- Nd2NiO4 (I4/mmm): PBE+U (remark: not the ground state; doubtful) N(E) within ~0.2 eV of E$_{F}$ 0.257 states/eV per atom, spin polarisation in the vicinity of the Fermi level -29.31 %
- Li$_{3}$NbTe$_{3}$S (R3m): DFT (PBEsol) lowest zone-centre optic mode frequency (negative when imaginary) 25.80 cm^-1
- Pd$_{2}$ZnBi (Fm$\bar{3}$m): DFT (PBEsol) theoretical density 11.77 g/cm³, mean NN distance 2.816 Å, length of lattice vector a 6.503 Å, avg. NN distance at the Zn site (8 neighbors) 2.816 Å
- Sn5Si6 (C2/c), at 6 GPa: DFT (PBEsol) length of lattice vector a 8.842 Å, lattice parameter b 8.493 Å, unit-cell edge length c 11.69 Å, theoretical density 5.829 g/cm³, mean NN distance 2.539 Å
- Li2ZnSnS4 (I-4): DFT (PBEsol) formation energy from the elements -0.92 eV/atom
- barium iron niobate (Amm2), spin-unpolarized: DFT (PBE) length of lattice vector a 7.969 Å, lattice parameter b 5.719 Å, unit-cell edge length c 5.719 Å, theoretical density 6.618 g/cm³, mean NN distance 2.143 Å
- PbCr2GeO6 (P4mm), on the lattice of PbTi2GeO6: rev-vdW-DF2 magnetization M 0.40 μ_B/atom
- CdI2-type magnesium iodide, biaxially strained by -0.8% in the (0001) plane: r²SCAN+rVV10 atomic volume 33.9 Å³ per atom; vs lab value: unstrained MgI2 (P-3m1): volume = 34.18 Å³/atom (150 K, diffraction)
- Pt$_{2}$PdNiSi$_{4}$ (Pm), pressure: 10 GPa: DFT (PBE) N(E) within ~0.2 eV of E$_{F}$ 0.277 states/eV per atom
- LiPbAlBi$_{2}$ (Pmmm): DFT-LDA theoretical density 7.309 g/cm³, mean NN distance 2.872 Å, length of lattice vector a 3.525 Å, unit-cell edge length c 9.092 Å, avg. NN distance at the Bi site (4 neighbors) 2.877 Å
- ordered In$_{0.2}$Ga$_{0.6}$Al$_{0.2}$N (R3m): GFN1-xTB (tight binding) K$_{0}$ 94 GPa
- HgSiO3 (C2/m): DFT (PBE) (remark: doubtful: it includes the strain energy of another functional's geometry) formation energy from the elements -1.53 eV/atom
- TaSn$_{3}$Se$_{5}$Te$_{3}$ (Pm): DFT-LDA atomic volume 26.6 Å³ per atom
- α-PbO2-type SnO2 (Pbcn): PBE+D3 electron effective mass 0.14 m0; vs lab value: SnO2 (P42/mnm): electron mass = 0.3 m_e (density-of-states)
- Sc$_{6}$InN$_{7}$ (Immm): DFT (PBE) atomic volume 11.8 Å³ per atom
- GeSb$_{2}$S$_{4}$ (I$\bar{4}$m2): optB86b-vdW (remark: doubtful: it includes the strain energy of another functional's geometry) total energy with respect to the R3m structure 45.56 meV/atom
- ordered VSn$_{0.5}$Si$_{0.5}$H (Pmm2), lattice parameters set to V$_{2}$SnGeH$_{2}$ values: PW91 N(E) within ~0.2 eV of E$_{F}$ 0.505 states/eV per atom
- Ga$_{2}$AlN$_{3}$ (P3m1), P3m1 ordering, 17% unlike pairs: DFT (PBEsol) atomic volume 11.1 Å³ per atom
- In$_{4}$Al$_{2}$P$_{3}$As$_{3}$ (P3m1): RPBE electron effective mass 0.06 m0
- Sn2CGe (P-4m2): PET-OMat-S (machine-learned potential) modulus of rigidity (Hill average) 31.76 GPa, VRH Young's modulus 82.06 GPa, elastic stiffness coefficient c$_{11}$ 104.0 GPa, elastic stiffness coefficient c$_{12}$ 47.48 GPa, elastic stiffness coefficient c$_{13}$ 49.53 GPa, elastic stiffness coefficient c$_{33}$ 91.49 GPa
- ordered Ge$_{0.5}$Si$_{0.5}$C (P3m1), P3m1 ordering, 12% unlike pairs: LAK (remark: doubtful: it includes the strain energy of another functional's geometry) formation energy from the elements 0.07 eV/atom
- lithium niobate (P2$_{1}$/c), uniaxial strain ∥ [100]: -0.75%: HSE06 hybrid DFT calculated E$_{g}$^dir 4.952 eV; vs lab value: unstrained LiNbO3 (R3c): smallest direct gap = 3.8 eV (single crystal, optical absorption)
- CuGaSSe (P3m1), biaxially strained by +1% in the (11$\bar{2}$0) plane: PET-OMat-S (machine-learned potential) atomic volume 21.5 Å³ per atom
- Fe2ZrSi2 (I4/mmm), -2.4% biaxial strain in the (001) plane: DFT (PBEsol) atomic volume 13.2 Å³ per atom
- wurtzite beryllium telluride: GLLB-SC calculated E$_{g}$^dir 3.983 eV; vs lab value: BeTe (zinc blende, F-43m): smallest direct gap = 4.1 eV (300 K, optical reflection)
- ordered Ba$_{0.5}$Sr$_{0.5}$ZrO$_{3}$ (Cmcm), biaxially strained by -1.6% in the (001) plane: r2SCAN meta-GGA (remark: doubtful) hole conductivity effective mass (directional harmonic mean) 1.988 m0
- TaNb$_{5}$N$_{6}$ (P$\bar{6}$m2), pressure: 10 GPa: DFT (PBE) atomic volume 10.4 Å³ per atom
- Cu$_{6}$SbAsSe$_{8}$ (Amm2): DFT-LDA N(E) within ~0.4 eV of E$_{F}$ 0.388 states/eV per atom
- ordered Zr$_{0.4}$Ti$_{0.6}$N (C2/m): DFT-LDA atomic volume 10.1 Å³ per atom
- PbZnSSe (R3m), lattice parameters set to PbSnSSe values: vdW-DF-cx calculated E$_{g}$^dir 0.731 eV
- ordered Sn$_{0.75}$Si$_{0.25}$O$_{2}$ (Cmmm): revPBE calculated E$_{g}$^dir 1.173 eV
- Cs$_{2}$SnZnBr$_{6}$ (I4/m): PET-OMat-S+D3(BJ) (machine-learned potential) (remark: without LO-TO splitting) highest optical phonon frequency at Γ 169 cm^-1